Calculated properties

crystal	symmetry	case	theory	mean atomic volume [Å³/atom]	measured
hexagonal Na2ZnGe	No. 194	-	r²SCAN	21.5	Na2ZnGe (Cmcm): volume = 23.45 Å³/atom (167 K, diffraction)
rhombohedral Bi (bismuth)	No. 166	-	r2SCAN+rVV10	36.5	-
monoclinic Ge3As2Se3	No. 3	-	r2SCAN+rVV10	26.5	-
orthorhombic Ni2Pd5Cu4Au	No. 51	-	r²SCAN	13.3	-
Li2NiFe2O5	C2/c	-	r2SCAN+U	8.9	-
orthorhombic PtGaAl	No. 64	-	r²SCAN	16.8	-
monoclinic BiNi2TiO6	No. 4	-	r2SCAN+U+rVV10	11.8	-
orthorhombic SO (sulfur monoxide)	No. 20	-	r2SCAN+rVV10	16.5	-
triclinic Ca4C3	No. 2	-	r²SCAN	21.7	-
tetragonal Cr7Ge	No. 139	-	r²SCAN	13.0	-
Zr5GaBi2	I4/mcm	-	r2SCAN+rVV10	22.0	-
GaNbO2	P-1	-	r²SCAN	14.6	-
monoclinic Zn2MoO5	No. 5	-	r²SCAN	11.3	-
monoclinic TaPd2Ge3	No. 11	-	r²SCAN	16.4	-
CuGa2O4	Pmma	-	r2SCAN+U	10.3	-
triclinic Ba3YWAs5	No. 2	-	r²SCAN	32.4	-
HfGeTe3	Pnma	-	r2SCAN+rVV10	31.7	-
monoclinic LaAl3Te6	No. 15	-	r2SCAN+rVV10	33.1	-
Fe2O3	P1	-	r2SCAN+U	10.6	Fe2O3 (R-3c): volume = 10.04 Å³/atom (diffraction)
SrGa2GeN4	Cc	-	r²SCAN	13.0	-
ZrSnS4	C2/m	-	r2SCAN+rVV10	24.8	-
NbAsO3	P21	-	r2SCAN+rVV10	14.4	-
monoclinic Y7B3	No. 11	-	r²SCAN	24.5	-
hexagonal Y2PtAs2	No. 194	-	r²SCAN	22.3	-
Cu2AgP2	P21/c	-	r2SCAN+rVV10	14.8	-
rhombohedral MgZrO3 (magnesium zirconate)	No. 148	-	r²SCAN	11.6	-
trigonal Pt3C	No. 147	-	r²SCAN	14.2	-
monoclinic CoMnBO5	No. 14	-	r²SCAN	8.4	-
triclinic Cu5Te2F	No. 1	-	r2SCAN+rVV10	17.1	-
monoclinic CaTiP2O6	No. 4	-	r2SCAN+U	13.4	-
Ca3La2N4	C2/m	-	r²SCAN	17.8	-
YRhSe3	C2/m	no spin	r2SCAN+rVV10	23.0	-